Computed values

* CsVO₃ (cesium vanadium oxide) [No. 57]: BEEF-vdW V/N 21.5 Å³ per atom [experiment: volume 19.11 Å³/atom (diffraction)]
* K₃SmGa₃B₁₂S₁₂I [No. 182]: r²SCAN+rVV10 V/N 20.6 Å³ per atom [experiment: volume 21.05 Å³/atom (293 K, diffraction)]
* OsGe₂ (osmium germanide) [No. 12]: rVV10 V/N 16.6 Å³ per atom
* B2 CsCl: RPBE elastic stiffness constant C33 26.4 GPa, elastic stiffness constant C44 1.3 GPa, elastic stiffness constant C66 1.3 GPa [experiment: C44 8.04 GPa (CsCl type, single crystal, 298 K)]